DFT results

At the DFT-r2SCAN level, CuTaO3 (copper tantalum oxide) (No. 167) shows a density ρ of 8.83 g/cm³, a decomposition energy (negative if stable) of 80 meV atom⁻¹ and an E_coh per atom of 6.28 eV atom⁻¹.
At the PBEsol+DMFT at 600 K with a fixed double counting, paramagnetic level, the Ti-Ga compound TiGa2 (No. 141) shows a paramagnetic DMFT band gap of 0.0 eV, a m*/m_DFT from DMFT of 1.16, a DMFT electronic specific heat coefficient per formula unit of 2.4 mJ/(mol K²), an equal-time local moment from DMFT of 1.641 Bohr magnetons and a DMFT persistent local moment of 0.08 Bohr magnetons.
According to the RPA on formation and cohesion (on r2SCAN's orbitals), the Co-Fe-Ga compound Co2FeGa (No. 225) (remark: from ferromagnetic hcp Co) has an E_f (RPA) of -0.242 eV atom⁻¹. Measurements on it find a formation enthalpy of -103 kJ/mol (give or take 0.027, at 298 K, by direct synthesis calorimetry).
At the r2SCAN+rVV10 level, cubic Sn2K2O3 (310) (remark: may be polar) shows a specific surface energy of 0.7 J m-2.
According to DFT-r2SCAN, Bi2FeGaO6 (bismuth iron gallium oxide) (No. 1) has a formation energy of -1.6 eV atom⁻¹.
According to r2SCAN+rVV10, In2Cs2As2O (No. 12) has a total magnetic moment per atom of 0.0 μB per atom.
At the DFT-r2SCAN level, Fe3Ge2 (iron germanide) (No. 166) shows a density ρ of 7.53 g/cm³, a decomposition energy (negative if stable) of 24 meV atom⁻¹, an E_coh per atom of 4.39 eV atom⁻¹ and an electronic density of states at the Fermi level N(E_F) of 0.51 per eV per atom.
According to DFT-r2SCAN, Th2YB6C3 (No. 191) has a bulk modulus B of 183 GPa.
According to DFT-r2SCAN, a (112) slab of Fe-Co compound Fe3Co5 (No. 65) has an electron work function of 4.4 eV.
According to G0W0 with spin-orbit coupling, In3AsTe3 (No. 8) has a calculated energy band gap of 0.4 eV.
According to DFT-r2SCAN, Ti4MnSb2 (titanium manganese antimonide) (No. 140) has a density ρ of 6.08 g/cm³, a decomposition energy (negative if stable) of 24 meV atom⁻¹, an E_coh per atom of 4.33 eV atom⁻¹ and an electronic density of states at the Fermi level N(E_F) of 0.41 per eV per atom.
At the DFT-r2SCAN level, Ba3Sb2O8 (10-11) (No. 166) shows an ionization potential of 4.8 eV.
According to r2SCAN+rVV10, CsGe3As3 (Pnma) has a bulk modulus B of 25 GPa.
At the DFT-HSE06 level, Mg2ZrO4 (magnesium zirconium oxide) (No. 95) shows a calculated min. direct gap of 6.31 eV.
At the DFT-HSE06 level, InCuSeS (No. 24) shows a total magnetic moment per atom of 0.0 μB per atom.
At the DFT-HSE06 level, Ca2TiO4 (calcium titanium oxide) (No. 139) shows a calculated min. direct gap of 3.76 eV.
At the r2SCAN+rVV10 level, SrIn2I8 (strontium indium iodide) (No. 97) shows a density ρ of 4.05 g/cm³, a decomposition energy (negative if stable) of 49 meV atom⁻¹ and an E_coh per atom of 2.64 eV atom⁻¹.
At the DFT-HSE06 level, Na4AgCl5 (sodium silver chloride) (No. 71) shows a calculated energy band gap of 4.3 eV.
At the DFT-PBEsol level, L11 NiCu (R-3m) shows a logarithmic average phonon frequency ω_log of 23.7 meV and a λ × mean-squared phonon energy of 69 meV².
At the DFT-HSE06 level, CaS2C2N2 (No. 15) shows a calculated energy band gap of 4.6 eV.
At the r2SCAN+D4 level, BiScTe3 (bismuth scandium telluride) (No. 160) shows a total magnetic moment per atom of 0.0 μB per atom.
According to DFT-r2SCAN, the (101) surface of Rb2Au5In3 (Ibam) has a specific surface energy of 0.4 J m-2.
According to r2SCAN+U+rVV10, Gd3CuO6 (P-1) (remark: the magnetic order is undecided) has a total magnetic moment per atom of 0.0 μB per atom.
At the r2SCAN+rVV10 level, In2BiSe (indium bismuth selenide) (No. 141) shows a volume per atom of 27 Å³/atom.
According to DFT-r2SCAN, the (10-12) surface of V2Mn4Al3 (P-3m1) has an electron work function of 4.4 eV.
According to HSEsol, K2SiTe4 (No. 14) has a total magnetic moment per atom of 0.0 μB per atom.
At the diffusion Monte Carlo on cohesion (with LDA's fixed nodes) level, NaMgSb (sodium magnesium antimonide) (No. 129) shows a DMC cohesive energy of 2.38 eV atom⁻¹.
At the r2SCAN+rVV10 level, ordered AgGaTe0.5S1.5 (No. 5) shows a density ρ of 5.19 g/cm³, a decomposition energy (negative if stable) of 24 meV atom⁻¹ and an E_coh per atom of 3.54 eV atom⁻¹.
According to r2SCAN+U, LiTiVO4 (P4322) has a maximum magnetic moment on an individual atom of 1.48 Bohr magnetons, a saturation magnetic polarisation J_s of 0.00 T and an energy change from FM to the most stable non-FM ordering of -5 meV per magnetic atom.
According to r2SCAN+U, AlV3O9 (aluminum vanadium oxide) (No. 15) has a calculated energy band gap of 2.8 eV.
According to G₀W₀@r2SCAN (with r2SCAN's spin-orbit coupling added), CaLa2Te4 (calcium lanthanum telluride) (No. 122) has a calculated minimum direct band gap (G0W0+SOC) of 1.99 eV and a calculated difference between the direct and fundamental band gaps (G0W0+SOC) of 0.02 eV.
At the DFT-r2SCAN level, a (212) slab of Na-Pb compound Na13Pb2 (No. 2) shows an electron work function of 3.0 eV.